Simulation summary

Si2CGe (space group P3m1) | GGA-PBEsol | electronic density of states near the Fermi level (within about 0.2 eV) 0.259 states/eV per atom | average Fermi velocity 5.483 10⁵ m/s | direction-averaged Drude plasma frequency 3.947 eV | Drude ħω_p (ab-plane component) 4.504 eV | ħω_p,c 2.482 eV | mean ρ_0 × λ over crystal directions 19.41 10⁻¹⁶ Ω m²
SrAg2Zn intermetallic (space group R-3m) | HSE | calculated VBM–CBM gap 0.0 eV
Sn2PbGeSe2Te2 (space group Pm) | optB86b-vdW (remark: doubtful) | CBM effective mass 0.18 m₀
ordered PbSe0.5Te0.5 (space group R-3m), (0001) in-plane biaxial strain of +3% | WC | calculated VBM–CBM gap 0.3 eV [experimental value: unstrained PbSe0.5Te0.5 (alloy, Fm-3m): band gap 0.3 eV (300 K, optical gap)]
GaAsS4 (space group I-4) | DFT-LDA (remark: doubtful: it relaxed to a cell whose proportions differ from the given one's by over 8%; without LO-TO splitting) | highest-frequency Γ mode without LO–TO splitting 400 cm^-1
La2PSe (space group R-3m) | GGA-PBEsol (remark: without LO-TO splitting) | highest-frequency Γ mode without LO–TO splitting 266 cm^-1
TaTi2Mo3 (space group P4/mmm) | WC | electronic density of states near the Fermi level (within about 0.2 eV) 1.537 states/eV per atom
scandium silicide ScSi2 (space group I4_1/amd), in the YSi2 lattice | GGA-PBEsol | nearest-neighbor distance averaged over all atoms 2.569 Å | mean bond length between the Sc site and its 12 nearest neighbours 3.060 Å
CrMn2Ni intermetallic (space group P4/mmm) | PET-OMat-S (machine-learned potential) | B_0 71 GPa
PdIrGeSi (space group P4mm) | GGA-PBEsol | electronic density of states near the Fermi level (within about 0.2 eV) 0.458 states/eV per atom | average Fermi velocity 5.122 10⁵ m/s | direction-averaged Drude plasma frequency 5.068 eV | Drude ħω_p (ab-plane component) 5.275 eV | ħω_p,c 4.627 eV | mean ρ_0 × λ over crystal directions 11.70 10⁻¹⁶ Ω m²
Pt2AuZn3 (space group P4/mmm), at 4.5 GPa | HSE | calculated VBM–CBM gap 0.0 eV
In2BiSbS2 (space group Cm), uniaxial [010] strain of -1% | r2SCAN+D3(BJ) | lowest zone-center optical phonon frequency (negative if imaginary) 43.39 cm^-1
SrZnSi (space group P63/mmc), on the lattice of BaZnSi | GGA-PBEsol | nearest-neighbor distance averaged over all atoms 2.811 Å | mean bond length between the Sr site and its 12 nearest neighbours 3.467 Å
magnesium oxide MgO, shear strain of +4.5% between the [001] and [110] directions | AM05 | ΔE vs. the undeformed cell 8.644 meV per atom | tangential stress 6.566 GPa
ordered In0.6Al0.4P (space group I-4m2), (001) in-plane biaxial strain of +2% | GGA-PBEsol | lowest zone-center optical phonon frequency (negative if imaginary) 57.22 cm^-1
zinc telluride ZnTe | PBEsol on HSE06 bands with spin–orbit coupling | electron mobility (directional average, 300 K) 1230 cm2/V·s | orientation-averaged mobility of holes at 300 K 143.8 cm2/V·s [experimental value: electron mobility 340 cm²/(V s) (sphalerite, 298 K), hole mobility 0.01 m²/(V s) (300 K, p-type)]